compound, space group, system, measured, functional, remark, result
wolframite-type NiMoO4, -, -, -, LDA+U, -, total magnetic moment per atom 0.33 μB/atom
Cr2 Fe1 Ga1 N1, P4/mmm, -1.2% biaxial strain in the (001) plane, -, HSE06, -, largest atomic spin magnetic moment 2.561 μB
Ti2Pt2InSb, I-42d, -, -, AK13, -, calculated bandgap energy 0.86 eV
A15 V3Co, -, -2% biaxial strain in the (110) plane, -, r2SCAN+rVV10, -, density of states within about 0.2 eV of the Fermi energy 0.644 states/eV per atom; energy difference ΔE with respect to the unstrained lattice 13.43 meV/atom; mean in-plane stress σ_∥ (positive = tensile) -9.077 GPa
Al1 Ca1 Ge1, P-6m2, on the lattice of BaAlGe, -, PET-OMAD-S (machine-learned potential), without LO-TO splitting, highest phonon wavenumber at q = 0 (without LO–TO splitting) 334 cm-1
pyrite-type TiO2, Pa-3, -, "TiO2 (anatase, I41/amd): electron mass 1 m_e (single crystal)", MS2, -, electron effective mass 0.81 m_e
A15 Mo3Si, Pm-3n, -1.5% uniaxial strain along [001], unstrained Mo3Si (Pm-3n): volume 14.61 Å³/atom (diffraction), PBEsol, -, volume 14.3 Å^3/atom
Ba2 Fe3 O9 Sr1, P-3m1, +2.25% shear strain between [11-20] and [1-100], -, HSE06, -, total magnetic moment per atom 0.80 μB/atom
Be1 Cd3 Te4, I-42m, -, -, LC-ωPBE, -, calculated smallest direct gap 6.373 eV
Fe3 Mn1 Ni1 Pd3, Pmm2, -, -, SevenNet-0 (machine-learned potential), without LO-TO splitting, highest phonon wavenumber at q = 0 (without LO–TO splitting) 217 cm-1
C2H3N, P21/c, at 3 GPa, -, HSE06+D3(BJ), -, calculated bandgap energy 7.86 eV
NaBaPbNbO6, F-43m, -, -, DD-RSH-CAM, -, calculated smallest direct gap 4.103 eV
Cd4 S1 Se2 Te1, Pmm2, at 2 GPa, -, SevenNet-l3i5 (machine-learned potential), -, volume 29.1 Å^3/atom
Cu1 Mo1 O4, C2/c, -, -, PET-OMat-S (machine-learned potential), -, Voigt–Reuss–Hill shear modulus 37.28 GPa; E_Hill 94.40 GPa; ν (Hill average) 0.266; longitudinal wave speed c_L in a polycrystal 4.818 km s⁻¹; transverse acoustic velocity v_T in polycrystalline form 2.720 km s⁻¹; elastic Debye temperature θ_D 390.5 K
Co1 Ir1 Mg1 Sn1, F-43m, "+3% biaxial strain in the (110) plane, other dimensions held", -, revTPSS, -, density of states within about 0.2 eV of the Fermi energy 0.453 states/eV per atom; average v_F 5.236 10⁵ m/s; electron spin polarization in an energy window around E_F 28.65 %; largest atomic spin magnetic moment 0.832 μB
NpPd2Si2, I4/mmm, +3.6% biaxial strain in the (110) plane, -, PBEsol, not the ground state, total magnetic moment per atom 0.76 μB/atom
Rh, -, "+2% uniaxial strain along [110], other dimensions held", -, r2SCAN-L, -, "density of states within about 0.2 eV of the Fermi energy 1.451 states/eV per atom; average v_F 5.588 10⁵ m/s; energy difference ΔE with respect to the unstrained lattice 7.946 meV/atom; σ (uniaxial, tension positive) 8.757 GPa"
Al1 Ga1 Mg4 Pd2, P-62m, -, -, r2SCAN, -, energy per atom referenced to the P-6m2 atomic arrangement -2.596 meV/atom
Se4 Te2 V1 W2, P3m1, -, -, rVV10, -, lattice parameter along the a axis 3.424 angstrom; unit-cell edge length c 20.78 angstrom; calculated density 7.788 g/cm3; average nearest-neighbour interatomic distance 2.625 angstrom; shortest V nearest-neighbour distance 2.697 angstrom; maximum distance from V to its first-shell neighbors 2.699 angstrom
As1 Te1 Y1, Pnma, +1.5% shear strain between [001] and [100], -, PBEsol, -, energy difference ΔE with respect to the unstrained lattice 0.281 meV/atom; shear stress 0.320 GPa
Ag1 Ca2 S4 Sc1, P2/m, +2.4% uniaxial strain along [100], -, PBEsol, doubtful: the gap is so narrow that the bands may be inverted, electron effective mass 0.54 m_e
Cl6 Cs2 Hg1 Pb1, P4/mmm, P4/mmm order with 67% unlike pairs, -, PBEsol, -, volume 32.2 Å^3/atom
HP1-SiS2, -, -, -, HSE06+D3, -, electron effective mass 0.64 m_e
Ga1 Mg2 N4 Sb1, Pmc21, -, -, PBEsol, -, energy per atom referenced to the Pmn21 atomic arrangement 54.62 meV/atom
Cd4 Mg1 S3 Te2, Cm, -, -, PBEsol, doubtful, hole eff. mass (directional harmonic avg.) 0.266 m_e
AlGaTeSSe, Pc, -, -, HSE06, -, calculated bandgap energy 2.82 eV
Ag3 Cu2 Sc6 Zn1, I4mm, -, -, SevenNet-l3i5 (machine-learned potential), -, bulk elastic modulus 77 GPa
In2 O6 Pd1 Sn1, R3, -, -, r2SCAN+rVV10, doubtful: it includes the strain energy of another functional's geometry, formation energy -1.45 eV per atom
As1 Bi1 Tl2, I-42d, -, -, SevenNet-0 (machine-learned potential), -, Voigt–Reuss–Hill shear modulus 3.21 GPa; E_Hill 9.29 GPa; elastic modulus C11 36.94 GPa; elastic modulus C12 36.15 GPa; elastic modulus C13 25.63 GPa; elastic modulus C33 33.01 GPa
Al4 Ni1 Si2 Y2, I4/mmm, -, -, r2SCAN, -, volume 17.9 Å^3/atom
LiMnZrS4, Imma, -, -, HSE06, -, total magnetic moment per atom 0.57 μB/atom
Fe1 Ir3, Pm-3m, -, -, rSCAN, not the ground state; doubtful, density of states within about 0.2 eV of the Fermi energy 1.105 states/eV per atom; average v_F 5.242 10⁵ m/s